First-principles data

Zn3V2O8 in P-1 by GW (G₀W₀@HSE06) → theoretical band gap Eg 5.21 eV; vs measured: Zn3V2O8 (Cmce): band gap 2.96 eV (powder, UV-vis absorption edge with integrating sphere)
tetragonal Mg3Zn3S4Se2 in P4mm by HSE12 → theoretical band gap Eg 1.58 eV
orthorhombic PtZn3 in Pmm2 by HSE12s → theoretical band gap Eg 0.00 eV
tetragonal Pb3Sn2SeTe4 in I4mm, under uniaxial strain of +2.4% in the [100] direction, other dimensions fixed by DFT (PBEsol) → theoretical band gap Eg 0.00 eV
rhombohedral CdLa2SiO6 in R-3, in the MgLa2SiO6 lattice by DFT (r2SCAN) → theoretical band gap Eg 4.92 eV
orthorhombic Sn2CSi5 in Cmm2 by hybrid DFT (HSE06) → theoretical band gap Eg 0.00 eV
monoclinic Zr2Te3SeCl4 in Cm by r²SCAN+D3(BJ) → theoretical band gap Eg 0.54 eV
orthorhombic ordered Si0.5Ge0.5 in Pnnm by hybrid DFT (HSE06) → theoretical band gap Eg 0.96 eV; vs measured: Si0.5Ge0.5 (alloy, amorphous): optical gap 1.43 eV (film, hydrogenated a-Si,Ge:H, about 50 at.% Ge, magnetron sputtered, Tauc plot)
trigonal Zr4Si2CN in P-3m1 by DFT (r2SCAN) → theoretical band gap Eg 0.00 eV
antiperovskite Mg3NSb, in the Mg3NBi lattice by hybrid DFT (HSE06) → theoretical band gap Eg 1.32 eV; vs measured: Mg3NSb (Pm-3m): smallest direct gap 1.3 eV (film, 295 K, optical absorption onset)
rhombohedral perovskite LaAlO3 by DD-PBE0 → theoretical band gap Eg 5.71 eV; vs measured: band gap 5.6 eV (single crystal, optical measurement)
hexagonal WSi2 in P6222 by N12 → theoretical band gap Eg 0.00 eV; vs measured: WSi2 (hexagonal, P6222): band gap 0.4 eV (film, from temperature dependence of resistivity, resistivity versus temperature)
rhombohedral Na2TlInF6 in R3, applied [0001]–[11-20] shear of +1.5% by hybrid DFT (HSE06) → theoretical band gap Eg 5.24 eV
hexagonal RbAgTe in P6_3/mmc by r²SCANh → theoretical band gap Eg 1.34 eV
alpha-GeTe in R3m, -0.8% biaxial strain in the (10-10) plane by DFT (LDA) → theoretical band gap Eg 0.27 eV; vs measured: unstrained GeTe (R3m): optical gap 0.8 eV (crystalline, approximate absorption edge, probably Burstein-shifted above the true gap)
orthorhombic ordered Hf0.25Zr0.5Ti0.25N in Pmm2 by hybrid DFT (HSE06) → theoretical band gap Eg 0.00 eV
tetragonal PdAuIn4 in P4/mmm by HSEsol+SOC → theoretical band gap Eg 0.00 eV
cubic SrPdF6 in Fm-3m by hybrid DFT (HSE06) → theoretical band gap Eg 4.55 eV
rhombohedral ordered In0.2Al0.8P0.8Sb0.2 in R3m, uniaxial [11-20] strain of -1.5% by DFT (r2SCAN) → theoretical band gap Eg 0.39 eV
hexagonal La2YLuO6 in P-6m2 by DFT (r2SCAN) → theoretical band gap Eg 2.24 eV
tetragonal BiCuSeO in P4/nmm, ε_biax = -1.5% in the (001) plane by hybrid DFT (HSE06) → theoretical band gap Eg 1.38 eV; vs measured: unstrained BiCuSeO (ZrSiCuAs type, P4/nmm): band gap 0.82 eV
cubic Ba2SnBiO6 in Fm-3m by hybrid DFT (HSE06) → theoretical band gap Eg 0.00 eV
Mg3Hg2ZnTe6 in P3m1 by hybrid DFT (HSE06) → theoretical band gap Eg 1.00 eV
trigonal Te in P3_121, pressurized to 0.5 GPa by hybrid DFT (HSE06) → theoretical band gap Eg 0.78 eV; vs measured: Te (P3121) at ambient pressure: band gap 0.33 eV